DFT results

At the HSE06 level, BaCd(SO4)2 [R-3m] shows a calculated Eg (direct) of 5.61 eV, a density ρ of 4.67 g/cm^3 and a signed distance to the hull of all other phases (positive above) of 16 meV/atom.

According to r2SCAN, CsNaHfF₆ [P4/nmm] has a formation energy of -3.66 eV atom⁻¹.

At the r2SCAN level, LiCo2BS4 [I-4] shows a density ρ of 2.65 g/cm^3, a signed distance to the hull of all other phases (positive above) of 172 meV/atom and an E_coh per atom of 4.17 eV atom⁻¹.

In the lab, Fe2TiGa (Fm-3m) shows a volume of 12.54 Å³/atom (diffraction). According to LDA, Fe₂TiGa [Fm-3m] (compare: mixture) has a DFT-LDA atomic volume of 11.52 A^3/atom, an E_form calculated within the LDA of -0.423 eV atom⁻¹ and a maximum local magnetic moment (LDA) of 0.51 Bohr magnetons.

According to r2SCAN, RhPtZn₂ [Fm-3m] has a cell volume per atom of 13.6 A^3/atom.

At the r2SCAN level, LiB3O5 [Pna21] (gap: HSE06, wavelength: 589, thickness: 500) shows a calculated EP at the smallest direct gap of 0.14 eV.

According to r²SCAN+rVV10, palladium trichloride (PdCl₃) [R-3] has a cell volume per atom of 22.4 A^3/atom.

At the HSE06 level, CsCa(NO2)3 [R3] shows a calculated Eg (direct) of 4.83 eV, a density ρ of 2.94 g/cm^3 and a signed distance to the hull of all other phases (positive above) of 107 meV/atom.

At the r2SCAN level, Li₃Ni₄RuO₈ [R-3m] shows a largest atomic magnetic moment of 1.68 Bohr magnetons, a saturation magnetization of 0.08 T, an absolute spin polarisation at the Fermi level of 100 % and an energy gain of the FM state over the most stable alternative spin configuration of -62 meV per magnetic atom.

At the r2SCAN level, K₄CuO₄ [P-42₁c] shows a cell volume per atom of 18.0 A^3/atom.

At the r2SCAN level, SnWO4 [C2] shows a density ρ of 6.46 g/cm^3.

At the r²SCAN+rVV10 level, NaAuBr₄ [P-1] shows a density ρ of 4.99 g/cm^3, a signed distance to the hull of all other phases (positive above) of 19 meV/atom and an E_coh per atom of 2.51 eV atom⁻¹.

At the r2SCAN level, KNaBi₂O₄ [C2] shows a formation energy of -1.46 eV atom⁻¹.

In the lab, K2Mo3O10 (C2/c) shows a density of 3.64 g/cm³ (single crystal, X-ray density, X-ray diffraction). At the r2SCAN level, potassium trimolybdate (K₂Mo₃O₁₀) [Fmm2] shows a density ρ of 4.51 g/cm^3, a signed distance to the hull of all other phases (positive above) of 97 meV/atom and an E_coh per atom of 5.24 eV atom⁻¹.

In experiments on LaI (P63/mmc), the volume is 32.46 Å³/atom (diffraction). According to r²SCAN+rVV10, LaI [P63/mmc] has a cell volume per atom of 34.0 A^3/atom.

At the r²SCAN+U level, CuBe₂CrO₄ [R-3m] shows a total magnetic moment per atom of 0.00 μB per atom.

According to r2SCAN, BaAg2O2 [I41/amd] has a total magnetic moment per atom of 0.00 μB per atom.

At the r²SCAN+U level, NiMnSiO₅ [C2/c] shows a cell volume per atom of 10.5 A^3/atom.

According to r2SCAN, Be₂Ga₂Te₅ [C2] has a total magnetic moment per atom of 0.00 μB per atom.

According to r²SCAN+rVV10, CsTaS₃ [P6₃mc] has a cell volume per atom of 27.5 A^3/atom.

At the HSEsol level, NaAlTe2 [P3121] shows a formation energy of -0.74 eV atom⁻¹.

At the r²SCAN+U+rVV10 level, SrMn₂O₄ [P-1] shows a formation energy of -2.37 eV atom⁻¹.

According to r²SCAN+U fit to orders, Mn₂CrCl₆ [Pnnm] (transition: Curie) has a Curie-Weiss temperature from energy mapping of -76 K.

At the an optimally tuned hybrid with spin-orbit coupling level, orthorhombic cesium lead trichloride [Pnma] shows a calculated bandgap of 3.08 eV.